First-principles data

| formula | space group | case | theory | result | expt. |
|---|---|---|---|---|---|
| monoclinic Mo₃NbS₇Se | Pm, #6 | -1.5% (001) biaxial strain | r2SCAN+rVV10 | DOS near EF (about ±0.4 eV) 0.284 states/eV per atom | - |
| rhombohedral CrNaSe₂ | R3̄m, #166 | +3% (0001) biaxial strain, out-of-plane dimension fixed | mBJ | net magnetization 0.75 μB per atom | unstrained CrNaSe2 (R-3m): saturation moment per atom = 0.75 μB (single crystal, in a saturating field, 2 K, SQUID magnetometry) |